DFT results

HSE06@PBE gives a neutral vacancy on the S sublattice (V$_{S}$) (site 2 of 4) in tungsten molybdenum sulfide W$_3$MoS$_8$ in Imm2, no. 44 (supercell of 24 atoms) a calculated largest E$_g$ near the Fermi energy of 0.976 eV and a calculated occupied-unoccupied gap of 0.976 eV. Measurements on Mo0.25W0.75S2 (alloy, P63/mmc) find an optical gap of 1.9 eV (1 layer, reflectance contrast at room temperature).

PBE+D3 gives a neutral vacancy on the Al sublattice (V$_{Al}$) in gallium aluminum arsenide GaAlAs$_2$ in P3m1, no. 156 (-0.8% biaxial strain in the (0001) plane, 36-atom supercell) a calculated largest E$_g$ near the Fermi energy of 0.654 eV and a calculated occupied-unoccupied gap of 0.000 eV.

DFT-HSE06 predicts that neutral Pb on the Sn site (Pb$_{Sn}$) in lead tin titanium oxide Pb$_2$SnTiO$_6$ in P4mm, no. 99 (supercell of 40 atoms) has a calculated largest E$_g$ near the Fermi energy of 2.972 eV and a calculated occupied-unoccupied gap of 2.972 eV.

mBJ predicts that a neutral vacancy on the Ga sublattice (V$_{Ga}$) in scandium indium gallium nitride Sc$_2$InGaN$_4$ in Cmmm, no. 65 (supercell of 32 atoms) has a calculated largest E$_g$ near the Fermi energy of 0.844 eV and a calculated occupied-unoccupied gap of 0.000 eV.

HSE06@PBE predicts that Y on the Al site (Y$_{Al}$) (6-fold site) in sillimanite (Al$_2$SiO$_5$) (substitution level 1/8) has a calculated largest E$_g$ near the Fermi energy of 6.705 eV and a calculated occupied-unoccupied gap of 6.705 eV. As measured, undoped Al2SiO5 (Pnma) has a band gap of 9.1 eV (single crystal, XPS valence edge plus core-level electron energy loss onset).

PBE0 gives Sb on the Zn site (Sb$_{Zn}$) in aluminum gallium zinc oxide AlGaZnO$_4$ in Imma, no. 74 (substitution level 1/4) a calculated largest E$_g$ near the Fermi energy of 1.701 eV and a calculated occupied-unoccupied gap of 0.000 eV.

DFT-HSE06 gives CdMgO2 in P3m1 a calculated largest E$_g$ near the Fermi energy of 2.182 eV and a calculated occupied-unoccupied gap of 2.182 eV.

DFT-PBE predicts that a two-dimensional (2D) nanosheet of cadmium indium aluminum sulfide CdInAlS$_4$ has a calculated largest E$_g$ near the Fermi energy of 0.949 eV and a calculated occupied-unoccupied gap of 0.949 eV.

GFN1-xTB (tight binding) predicts that As on the Ge site (As$_{Ge}$) in Ge1 Si3 in P3m1, no. 156 (11.1% As doping) has a calculated largest E$_g$ near the Fermi energy of 0.488 eV and a calculated occupied-unoccupied gap of 0.000 eV.

DFT-HSE06 gives Ge3 N8 Si3 in Cc, no. 9 a calculated largest E$_g$ near the Fermi energy of 5.016 eV and a calculated occupied-unoccupied gap of 5.016 eV.

HSE06@PBE predicts that a neutral vacancy on the S sublattice (V$_{S}$) (next to 1 Hf and 2 Sn) in hafnium tin sulfide HfSnS$_4$ in Imma, no. 74 (supercell of 24 atoms) has a calculated largest E$_g$ near the Fermi energy of 0.882 eV and a calculated occupied-unoccupied gap of 0.882 eV.

PBE+rVV10L gives Ga on the Ge site (Ga$_{Ge}$) in C2 Ge1 Ti1 in P6$_3$mc, no. 186 (substitution level 1/8) (remark: doubtful) a calculated largest E$_g$ near the Fermi energy of 0.914 eV.